{"formula": "Li2ScHfN3", "sg": "P2/m", "xc": "DFT-HSE06", "calculated direct band gap [eV]": 1.96, "calculated band gap with SOC [eV]": 1.92}
{"formula": "ZnCdCa3As2S2", "sg": "P2/m, no. 10", "xc": "r2SCAN+rVV10", "G [GPa]": 39, "Young modulus [GPa]": 96}
{"formula": "TiZnGa14As16", "sg": "R3m", "xc": "DFT-r2SCAN", "magnetic moment per atom [μB per atom]": 0.00}
{"formula": "W2SiB2", "sg": "Pmmn, no. 59", "case": "(104)-oriented surface", "xc": "DFT-r2SCAN", "specific surface energy [J m-2]": 1.56}
{"formula": "Al2BeGe2O8", "sg": "I41/acd, no. 142", "xc": "DFT-r2SCAN", "theoretical density [g/cm^3]": 4.63, "energy relative to competing phases [meV atom⁻¹]": 18, "atomisation energy per atom [eV per atom]": 5.75}
{"formula": "larnite (C2S)", "expt.": "density = 3.27 g/cm³ (form I, monoclinic)", "xc": "DFT-r2SCAN", "theoretical density [g/cm^3]": 3.33, "energy relative to competing phases [meV atom⁻¹]": 14, "atomisation energy per atom [eV per atom]": 6.20}
{"formula": "InCoTe2", "sg": "C2, no. 5", "case": "(30-1)-oriented surface", "xc": "r2SCAN+rVV10", "specific surface energy [J m-2]": 0.51}
{"formula": "Y2Po3", "sg": "Fddd", "xc": "DFT-r2SCAN", "bulk modulus B [GPa]": 30}
{"formula": "Ga4Ni3Co", "sg": "Im-3m, no. 229", "xc": "DFT-r2SCAN", "bulk modulus B [GPa]": 173}
{"formula": "Mn6Ca3NaO16", "sg": "Cm, no. 8", "xc": "DFT-r2SCAN", "remark": "the magnetic order is undecided", "magnetic moment per atom [μB per atom]": 0.42}
{"formula": "Na2Si25C24H15I", "sg": "P1, no. 1", "xc": "DFT-r2SCAN", "bulk modulus B [GPa]": 55}
{"formula": "VO", "sg": "Cmcm", "xc": "r2SCAN+U", "magnetic moment per atom [μB per atom]": 0.00}
{"formula": "V2PbO7", "sg": "R-3c, no. 167", "xc": "r2SCAN+U", "mean atomic volume [Å³/atom]": 17.6}
{"formula": "ZnSc4N3", "sg": "P63/mmc", "xc": "DFT-r2SCAN", "G [GPa]": 75, "Young modulus [GPa]": 191}
{"formula": "Cu3GeS4", "sg": "I-42m", "expt.": "Cu3GeS4 (C2/c): volume = 28.57 Å³/atom (296 K, diffraction)", "xc": "DFT-r2SCAN", "mean atomic volume [Å³/atom]": 18.0}
{"formula": "Li2H4TeO6", "sg": "P1, no. 1", "case": "(2-10)-oriented surface", "xc": "r2SCAN+rVV10", "specific surface energy [J m-2]": 0.65}